Calculated properties

PBE gives BaCa₂Sn₃O₉ in P4/mmm a crystallographic density Dx of 5.785 g/cc, a mean distance to the closest neighbouring atom of 2.205 Å, a unit-cell parameter a of 4.096 Å, a lattice parameter c of 12.28 Å and a mean bond length between the Ca site and its 12 nearest neighbours of 2.869 Å. In experiments on CdIn2Se4 (I-4), the density is 5.54 g/cm³ (β) and a = 5.81 Å (β, 300 K). PBEsol gives defect chalcopyrite CdIn2Se4 in I-4 a crystallographic density Dx of 5.575 g/cc, a mean distance to the closest neighbouring atom of 2.605 Å, a unit-cell parameter a of 5.831 Å, a lattice parameter c of 11.53 Å and a mean bond length between the Cd site and its 4 nearest neighbours of 2.638 Å. Measurements on ZnS (P63mc) find a density of 4.09 g/cm³ (wurtzite 2H, X-ray density) and a = 3.82, c = 6.26 Å (hexagonal). PBE predicts that wurtzite ZnS in P63mc has a crystallographic density Dx of 4.010 g/cc, a mean distance to the closest neighbouring atom of 2.357 Å, a unit-cell parameter a of 3.845 Å, a lattice parameter c of 6.304 Å and a mean bond length between the Zn site and its 4 nearest neighbours of 2.358 Å. PBEsol predicts that TeGeO4 in Cmmm has a crystallographic density Dx of 6.150 g/cc, a mean distance to the closest neighbouring atom of 1.960 Å, a unit-cell parameter a of 6.755 Å, a lattice constant b of 6.805 Å, a lattice parameter c of 3.104 Å and a mean bond length between the Ge site and its 6 nearest neighbours of 1.942 Å. When Ni3Mn (Pm-3m) is measured, a = 3.58 Å (cP4). PBEsol gives L12 Ni₃Mn a crystallographic density Dx of 8.899 g/cc, a mean distance to the closest neighbouring atom of 2.479 Å, a unit-cell parameter a of 3.506 Å and a mean bond length between the Mn site and its 12 nearest neighbours of 2.479 Å. PBEsol predicts that BaNbMnBi₂ in I4̄m2 has a crystallographic density Dx of 8.647 g/cc, a mean distance to the closest neighbouring atom of 2.961 Å, a unit-cell parameter a of 4.189 Å, a lattice parameter c of 15.39 Å and a mean bond length between the Bi site and its 4 nearest neighbours of 2.811 Å. PBE predicts that TiVC₂ in Fd3̄m has a crystallographic density Dx of 5.324 g/cc, a mean distance to the closest neighbouring atom of 2.112 Å and a unit-cell parameter a of 8.495 Å. PBE gives ordered Ga₀.₂₅Al₀.₇₅N in P4̄3m (-2% biaxial strain in the (001) plane) a crystallographic density Dx of 4.010 g/cc, a mean distance to the closest neighbouring atom of 1.902 Å, a minimum first-shell coordination distance d_min of N of 1.894 Å, a d_max from N to its first coordination shell of 1.955 Å and an ε⊥ (normal to the (001) plane) of 2.014 %. r²SCAN predicts that CSi₃ in R3m has a crystallographic density Dx of 2.726 g/cc, a mean distance to the closest neighbouring atom of 2.023 Å, a unit-cell parameter a of 3.395 Å, a lattice parameter c of 17.62 Å and a mean bond length between the C site and its 4 nearest neighbours of 2.006 Å. PBE predicts that Tl₂InSbS₄ in P4̄2m has a crystallographic density Dx of 5.311 g/cc, a mean distance to the closest neighbouring atom of 2.689 Å, a unit-cell parameter a of 7.838 Å and a lattice parameter c of 7.873 Å. PBE predicts that TiNbAl₄ in F222 has a crystallographic density Dx of 4.100 g/cc, a mean distance to the closest neighbouring atom of 2.752 Å, a unit-cell parameter a of 5.179 Å, a lattice constant b of 8.351 Å, a lattice parameter c of 9.316 Å and a mean bond length between the Nb site and its 10 nearest neighbours of 2.833 Å. PBE gives CoPtAgAl in P4mm a crystallographic density Dx of 11.18 g/cc and a mean distance to the closest neighbouring atom of 2.576 Å. When unstrained Fe (cubic) is measured, the density is 7.872 g/cm³ (298 K). PBEsol gives Fe in Fm-3m (+1.6% biaxial strain in the (001) plane) (remark: doubtful) a crystallographic density Dx of 9.269 g/cc, a mean distance to the closest neighbouring atom of 2.407 Å, a minimum first-shell coordination distance d_min of Fe of 2.407 Å, a d_max from Fe to its first coordination shell of 2.444 Å and an ε⊥ (normal to the (001) plane) of -1.560 %. PBEsol gives HfVCSi in R3m a crystallographic density Dx of 8.428 g/cc, a mean distance to the closest neighbouring atom of 2.230 Å, a unit-cell parameter a of 3.078 Å, a lattice parameter c of 19.41 Å and a mean bond length between the V site and its 3 nearest neighbours of 2.051 Å. PBE gives ZrGeO4 in Pmc21 a crystallographic density Dx of 5.316 g/cc, a mean distance to the closest neighbouring atom of 1.951 Å, a unit-cell parameter a of 3.174 Å, a lattice constant b of 5.235 Å, a lattice parameter c of 8.567 Å and a mean bond length between the Ge site and its 7 nearest neighbours of 2.124 Å. Measurements on NbRh3 (Pm-3m) find a = 3.865 Å (diffraction). PBEsol gives NbRh₃ in Pm3̄m a crystallographic density Dx of 11.74 g/cc, a mean distance to the closest neighbouring atom of 2.718 Å, a unit-cell parameter a of 3.844 Å and a mean bond length between the Nb site and its 12 nearest neighbours of 2.718 Å. PBE predicts that Mn₆GaGe in P4/mmm has a crystallographic density Dx of 8.030 g/cc, a mean distance to the closest neighbouring atom of 2.517 Å, a unit-cell parameter a of 5.041 Å, a lattice parameter c of 3.841 Å and a mean bond length between the Ga site and its 12 nearest neighbours of 2.589 Å. LDA gives Ni3Pd in Pmm2 a crystallographic density Dx of 10.41 g/cc, a mean distance to the closest neighbouring atom of 2.463 Å, a unit-cell parameter a of 2.549 Å, a lattice constant b of 4.084 Å, a lattice parameter c of 4.330 Å and a mean bond length between the Ni site and its 12 nearest neighbours of 2.514 Å. r²SCAN predicts that ordered SnZr₀.₅Ti₀.₅O₃ in P4mm has a crystallographic density Dx of 5.710 g/cc, a mean distance to the closest neighbouring atom of 1.998 Å, a unit-cell parameter a of 5.566 Å, a lattice parameter c of 4.435 Å and a minimum Sn–neighbor distance d_min of 2.385 Å. PBEsol gives Li₃SbO₄ in Pmn2₁ a crystallographic density Dx of 3.773 g/cc, a mean distance to the closest neighbouring atom of 1.917 Å, a unit-cell parameter a of 6.456 Å, a lattice constant b of 5.571 Å, a lattice parameter c of 5.055 Å and a mean bond length between the Sb site and its 4 nearest neighbours of 1.896 Å. r²SCAN predicts that MnPtGe in P4₂/mmc has a crystallographic density Dx of 10.02 g/cc, a mean distance to the closest neighbouring atom of 2.595 Å, a unit-cell parameter a of 4.090 Å, a lattice parameter c of 6.390 Å and a mean bond length between the Ge site and its 10 nearest neighbours of 2.834 Å. Experimentally, TaAs2 (NbAs2 type, C2/m) has a density of 10.34 g/cm³ (X-ray density, X-ray diffraction). PBE+D3(BJ) predicts that TaAs₂ in I4/mmm has a crystallographic density Dx of 11.23 g/cc, a mean distance to the closest neighbouring atom of 2.764 Å, a unit-cell parameter a of 3.397 Å, a lattice parameter c of 8.473 Å and a mean bond length between the Ta site and its 8 nearest neighbours of 2.770 Å. PBEsol predicts that CuHg₃ in I4/mmm has a crystallographic density Dx of 14.37 g/cc, a mean distance to the closest neighbouring atom of 2.997 Å, a unit-cell parameter a of 4.280 Å, a lattice parameter c of 8.395 Å and a minimum Hg–neighbor distance d_min of 2.997 Å. PBEsol gives Li2TiTa in Pmm2 a crystallographic density Dx of 6.027 g/cc, a mean distance to the closest neighbouring atom of 2.695 Å, a unit-cell parameter a of 2.712 Å, a lattice constant b of 5.232 Å, a lattice parameter c of 4.712 Å and a mean bond length between the Ti site and its 12 nearest neighbours of 2.887 Å. PBEsol gives Hg₂AsBr in P3m1 a crystallographic density Dx of 7.359 g/cc, a unit-cell parameter a of 4.461 Å, a lattice parameter c of 7.278 Å and a mean radius of the first coordination shell around the mercury site of 2.722 Å. PBEsol gives ordered Sc₀.₅Ga₀.₅N in P4/mmm a crystallographic density Dx of 5.682 g/cc and a mean distance to the closest neighbouring atom of 2.179 Å. PBEsol gives SnCdGe2Sb4 in Cm a crystallographic density Dx of 6.002 g/cc, a mean distance to the closest neighbouring atom of 2.755 Å, a unit-cell parameter a of 12.75 Å, a lattice constant b of 6.183 Å, a lattice parameter c of 7.103 Å and a β (conventional cell) of 121.4 °. PBE gives ordered PbZr₀.₅Ti₀.₅O₃ in Pmm2 (started as Pm) a crystallographic density Dx of 7.519 g/cc, a mean distance to the closest neighbouring atom of 2.044 Å, a unit-cell parameter a of 4.034 Å, a lattice constant b of 7.986 Å and a minimum Pb–neighbor distance d_min of 2.488 Å. PBEsol predicts that MgIn2Si2 in P4mm has a crystallographic density Dx of 4.142 g/cc, a mean distance to the closest neighbouring atom of 2.698 Å, a unit-cell parameter a of 4.302 Å, a lattice parameter c of 6.718 Å and a mean bond length between the Mg site and its 9 nearest neighbours of 3.127 Å. Experimentally, KFeF3 (Pm-3m) has a = 4.122 Å (perovskite, cubic or pseudocubic perovskite cell). PBE gives KFeF₃ in Pm3̄m (remark: not the ground state) a crystallographic density Dx of 3.510 g/cc, a mean distance to the closest neighbouring atom of 2.251 Å, a unit-cell parameter a of 4.158 Å and a mean bond length between the Fe site and its 6 nearest neighbours of 2.079 Å. Experimentally, GeSe (Fm-3m) has a = 5.73 Å (high-temperature cubic B1). Experimentally, GeSe (Pnma) has a density of 5.6 g/cm³. PBEsol gives cubic GeSe a crystallographic density Dx of 5.875 g/cc, a mean distance to the closest neighbouring atom of 2.777 Å, a unit-cell parameter a of 5.555 Å and a mean bond length between the Se site and its 6 nearest neighbours of 2.777 Å. r²SCAN gives ordered Hf₀.₅Zr₀.₅N in C2/m (C2/m order) a crystallographic density Dx of 10.49 g/cc, a mean distance to the closest neighbouring atom of 2.244 Å, a unit-cell parameter a of 5.581 Å, a lattice constant b of 9.647 Å, a lattice parameter c of 5.568 Å and a β (conventional cell) of 109.4 °.